Computed values

| formula | symmetry | system | functional | remark | result | experimental value |
|---|---|---|---|---|---|---|
| WMnFeAl | F-43m | (110)-oriented surface, slab thickness = 4.1 Å | DFT (r2SCAN) | doubtful | γ_surf 2.40 J/m2 | - |
| TiNb3Mo4 | Pmmm | - | MS-PBEl | - | mean density of states in a window of roughly ±0.4 eV centred on EF 0.950 states/eV per atom | - |
| Na2MgZrSe4 | P2/m | - | DFT (r2SCAN) | - | G_Hill 28.91 GPa; E_VRH 71.67 GPa; VRH Poisson's ratio 0.240; longitudinal wave speed cL in a polycrystal 4.432 km s⁻¹; transverse acoustic velocity vT in polycrystalline form 2.594 km s⁻¹; θD from the mean sound velocity 300.8 K | - |
| Pt6Ni5P | Immm | (001)-oriented surface, slab thickness = 17.2 Å | DFT (r2SCAN) | - | avg. NN distance rNN 2.465 Å; film thickness (nucleus to nucleus) 15.73 Å; closest atom–atom distance 2.237 Å | - |
| Cr4GeC2As | P-6m2 | (11-20)-oriented surface, slab thickness = 7.3 Å | TM | doubtful | electron work function 4.57 eV | - |
| CdHg4Te5 | I-4 | Cd_Te^{0} center (next to 4 Hg), relative to the pure elements, supercell of 30 atoms | DFT (PBEsol) | doubtful | ΔEf 1.91 eV | - |
| TiVW | P4/nmm | (100)-oriented surface, slab thickness = 7.7 Å | r²SCAN+SOC | - | electron work function 3.66 eV | - |
| Sc2PdAg | P4/mmm | V_Ag^{0} center, 32 atoms per supercell | DFT (r2SCAN) | - | mean density of states in a window of roughly ±0.4 eV centred on EF 0.772 states/eV per atom | - |
| K2NiCl4 | I4/mmm | (100)-oriented surface, slab thickness = 11.8 Å | MACE-MPA-0 (machine-learned potential) | - | γ_surf 0.15 J/m2 | - |
| CoPt3Ni3 | R3m | - | DFT (PBEsol) | without LO-TO splitting | top zone-centre optical mode 285 cm-1 | - |
| Sr6RhSb2 | P-62m | (10-10)-oriented surface, slab thickness = 15.0 Å | HSE03 | doubtful: it includes the strain energy of another functional's geometry | γ_surf 0.37 J/m2 | - |
| Ag2V3S6Se | P-62m | (10-10)-oriented surface, slab thickness = 14.1 Å | r²SCAN+rVV10 | - | mean density of states in a window of roughly ±0.2 eV centred on EF 0.260 states/eV per atom | - |
| SrNbNO2 | I4cm | (100)-oriented surface, slab thickness = 8.3 Å | DFT (r2SCAN) | - | calculated electronic band gap 2.23 eV | bulk SrNbNO2 (alloy, I4/mcm): band gap 1.9 eV (optical absorption edge) |
| Sc3In5 | Cmmm | Sc_In^{0} center (site 3 of 3), 32 atoms per supercell | DFT (r2SCAN) | - | mean density of states in a window of roughly ±0.4 eV centred on EF 0.631 states/eV per atom | - |
| PdCuAl2 | Fm-3m | (110)-oriented surface, slab thickness = 12.7 Å | DFT-LDA | - | calculated electronic band gap 0.00 eV | - |
| SrPO3F | P21/c | (001)-oriented surface, slab thickness = 10.3 Å | hybrid DFT (HSE06) | - | calculated Eg (direct) 6.608 eV | - |